First-principles data

| formula | space group | case | theory | remark | result | experiment |
|---|---|---|---|---|---|---|
| α-AgVO3 | - | (100) surface plane | r2SCAN | perhaps lowered by a distortion | surface energy 0.34 J/m2 | - |
| Mg2InSbO6 | R3, #146 | - | r²SCAN+rVV10 | - | volume 11.2 Å³/atom | - |
| Hf2O3S | P4/nmm, #129 | - | HSE06 | - | computed least direct gap 3.09 eV | - |
| Ba5Sb2O2 | P4/mmm, #123 | - | r2SCAN | - | bulk modulus 40 GPa | - |
| Tb5Ag2Sb (terbium silver antimonide) | Fmmm, #69 | - | r²SCAN+rVV10 | - | energy of formation -0.48 eV/atom | - |
| (SF6)(F2) | R-3 | (01-15) surface | r²SCAN+rVV10 | perhaps lowered by a distortion | surface energy 0.08 J/m2 | - |
| BiCu2SbS4 | Cm | (010) surface | r²SCAN+D4 | - | surface energy 0.51 J/m2 | - |
| Ta3Sn2B4 (tantalum tin boride) | Immm, #71 | - | r2SCAN | - | energy of formation -0.45 eV/atom | - |
| Li2Fe2Mo3O12 (lithium iron molybdenum oxide) | Pbcn, #60 | - | r²SCAN+U | - | volume 15.1 Å³/atom | volume 15.06 Å³/atom (diffraction) |
| intermetallic Nb3Cu2Sn2 | P4/mmm, #123 | - | r2SCAN | - | density 8.06 g/cm³; energy above competing phases 212 meV/atom; cohesive energy 4.73 eV/atom; states at Fermi level 0.49 per eV per atom | - |
| HAsO3 | P-1, #2 | - | HSE06 | - | computed least direct gap 4.93 eV | - |
| Sc2ZrN3 (scandium zirconium nitride) | Immm, #71 | V_N[0] | r2SCAN | - | change of the net moment by a vacancy 0.00 μB | - |
| intermetallic Hf2Pd4Pt9 | I4/m, #87 | - | r2SCAN | - | net moment 0.00 μB/atom | - |
| LiBaScS3 | Cmcm | - | HSE06 | - | computed band gap 2.41 eV | - |
| Ga2O3 (gallium oxide) | C2/m, #12 | - | r²SCAN+rVV10 | - | computed band gap 1.62 eV | Ga2O3 (β, C2/m): band gap 4.8 eV (298 K) |
| Na2PdC2 | P-3m1 | - | r2SCAN | - | energy of formation -0.04 eV/atom | - |